{"compound": "BaSe₃", "space_group": "P-42₁m", "method": "PBEsol", "remark": "without LO-TO splitting", "ω_max(Γ) [cm-1]": 243}
{"compound": "AlRhCu₂", "space_group": "P4/mmm", "method": "SevenNet-l3i5 (machine-learned potential)", "remark": "without LO-TO splitting", "ω_max(Γ) [cm-1]": 296}
{"compound": "CuPt-ordered Ga₂PAs", "space_group": "R3m", "method": "MACE-MPA-0 (machine-learned potential)", "remark": "without LO-TO splitting", "ω_max(Γ) [cm-1]": 335}
{"compound": "Ni₃Ag₃Sn₂", "space_group": "Amm2", "method": "MACE-MPA-0 (machine-learned potential)", "remark": "without LO-TO splitting", "ω_max(Γ) [cm-1]": 186}
{"compound": "GeSi₃", "space_group": "R3m", "system": "ε_biax = +3% in the (0001) plane", "method": "GFN1-xTB (tight binding)", "remark": "without LO-TO splitting", "ω_max(Γ) [cm-1]": 398, "experiment": "Si0.75Ge0.25 (diamond-type random alloy, Fd-3m): highest zone-centre phonon = 502 cm⁻¹ (film, 300 K, Raman scattering)"}
{"compound": "Ta₂VN₃", "space_group": "P-6", "method": "LDA", "remark": "without LO-TO splitting", "ω_max(Γ) [cm-1]": 715}
{"compound": "WMoS₂Te₂", "space_group": "P-6m2", "system": "ε_biax = -1.6% in the (0001) plane", "method": "rVV10", "remark": "without LO-TO splitting", "ω_max(Γ) [cm-1]": 417}
{"compound": "β-GaSe", "space_group": "P63/mmc", "system": "+2.25% shear strain between [1-100] and [0001]", "method": "PBE+D3(BJ)", "remark": "without LO-TO splitting", "ω_max(Γ) [cm-1]": 303, "experiment": "unstrained GaSe (hexagonal layered (beta), P63/mmc): highest zone-centre phonon = 306.4 cm⁻¹ (single crystal, Raman scattering)"}
{"compound": "Hf₃ZrO₈", "space_group": "P2/m", "method": "MACE-MPA-0 (machine-learned potential)", "remark": "without LO-TO splitting", "ω_max(Γ) [cm-1]": 745}
{"compound": "Ba₂BiNbO₆", "space_group": "P4/mmm", "method": "MACE-MPA-0 (machine-learned potential)", "remark": "without LO-TO splitting", "ω_max(Γ) [cm-1]": 672}
{"compound": "Pb₂ZrTiO₆", "space_group": "P4mm", "method": "PBEsol", "remark": "without LO-TO splitting", "ω_max(Γ) [cm-1]": 764}
{"compound": "SrBaZr₂O₆", "space_group": "Fm-3m", "method": "rigid-ion Morse (force field)", "remark": "without LO-TO splitting", "ω_max(Γ) [cm-1]": 954}
{"compound": "SrHfCo2Ga10", "space_group": "Pmmm", "method": "MACE-MPA-0 (machine-learned potential)", "remark": "without LO-TO splitting", "ω_max(Γ) [cm-1]": 248}
{"compound": "Sb4Bi3Br3", "space_group": "C2/m", "method": "PET-OMat-S (machine-learned potential)", "remark": "without LO-TO splitting", "ω_max(Γ) [cm-1]": 155}
{"compound": "B1 InN", "system": "P = 12 GPa", "method": "GFN1-xTB (tight binding)", "remark": "without LO-TO splitting", "ω_max(Γ) [cm-1]": 299, "experiment": "InN (F-43m): highest zone-centre phonon = 457 cm⁻¹ (film, Raman scattering)"}
{"compound": "cubic perovskite YAlO₃", "method": "PBEsol", "remark": "without LO-TO splitting", "ω_max(Γ) [cm-1]": 797}
{"compound": "PtGe", "space_group": "F-43m", "method": "PBEsol", "remark": "without LO-TO splitting", "ω_max(Γ) [cm-1]": 233}
{"compound": "half-Heusler MgCuBi", "system": "ε_biax = +2.25% in the (110) plane", "method": "PBEsol", "remark": "without LO-TO splitting", "ω_max(Γ) [cm-1]": 194}
{"compound": "RuCuAl", "space_group": "F-43m", "method": "PBEsol", "remark": "without LO-TO splitting", "ω_max(Γ) [cm-1]": 288}
{"compound": "γ′-AlPt₃", "system": "in the FePt₃ lattice", "method": "optB88-vdW", "remark": "without LO-TO splitting", "ω_max(Γ) [cm-1]": 213}
{"compound": "B3 AlP", "system": "uniaxial [001] strain of +3%, laterally clamped", "method": "PBE", "remark": "without LO-TO splitting", "ω_max(Γ) [cm-1]": 413, "experiment": "unstrained AlP (F-43m): zone-centre TO phonon = 54.6 meV (300 K)"}
{"compound": "NbSiC₂", "space_group": "P6₃mc", "method": "PET-OMat-S (machine-learned potential)", "remark": "without LO-TO splitting", "ω_max(Γ) [cm-1]": 708}
{"compound": "Ti₂TaAl₅", "space_group": "Pmm2", "method": "PET-OMAD-S (machine-learned potential)", "remark": "without LO-TO splitting", "ω_max(Γ) [cm-1]": 353}
{"compound": "Ge₃Sn", "space_group": "P-6m2", "method": "PBE", "remark": "without LO-TO splitting", "ω_max(Γ) [cm-1]": 263}
{"compound": "ScTaO4", "space_group": "P-4m2", "method": "MACE-MPA-0 (machine-learned potential)", "remark": "without LO-TO splitting", "ω_max(Γ) [cm-1]": 647}
{"compound": "BaSrO₂", "space_group": "R-3m", "system": "+2.25% shear, axes [0001] and [11-20]", "method": "PET-MAD-S 1.6 (machine-learned potential)", "remark": "without LO-TO splitting", "ω_max(Γ) [cm-1]": 417}
{"compound": "YSi2", "space_group": "P6/mmm", "method": "PBEsol", "remark": "without LO-TO splitting", "ω_max(Γ) [cm-1]": 417}
{"compound": "LaCd", "space_group": "Pm-3m", "system": "on the lattice of LaZn", "method": "vdW-DF", "remark": "without LO-TO splitting", "ω_max(Γ) [cm-1]": 124}
{"compound": "2H-SnS₂", "space_group": "P-3m1", "system": "+5.4% shear, axes [1-100] and [0001]", "method": "vdW-DF-cx", "remark": "without LO-TO splitting", "ω_max(Γ) [cm-1]": 330, "experiment": "unstrained SnS2 (P-3m1): highest zone-centre phonon = 339 cm⁻¹ (single crystal, room-temperature far-infrared reflectivity)"}
{"compound": "spinel MgGa₂O₄", "space_group": "Fd-3m", "system": "ε_biax = -3% in the (001) plane", "method": "PBEsol", "remark": "without LO-TO splitting", "ω_max(Γ) [cm-1]": 699, "experiment": "unstrained MgGa2O4 (alloy, Fd-3m): highest zone-centre phonon = 752.2 cm⁻¹ (Raman)"}
{"compound": "In₂Ga₂AlSb₅", "space_group": "Imm2", "method": "PBE+D3(BJ)", "remark": "without LO-TO splitting", "ω_max(Γ) [cm-1]": 311}
{"compound": "CaMg₂Sb₂", "space_group": "P-3m1", "system": "uniaxial [1-100] strain of +2.4%, laterally clamped", "method": "PBE", "remark": "without LO-TO splitting", "ω_max(Γ) [cm-1]": 236}